Calculated properties

Nd10OSe14 in I41/acd was studied in PBE+D3, where its length of lattice vector a equals 15.565 Å and its unit-cell parameter c equals 20.586 Å. In experiments on it, a = 15.598, c = 20.629 Å (293 K, diffraction).
Within r2SCAN+D3, langasite-type STGS is found to have a length of lattice vector a of 8.271 Å and a unit-cell parameter c of 5.066 Å. In the lab, Sr3Ga3TaSi2O14 (P321) shows a = 8.293, c = 5.078 Å (diffraction).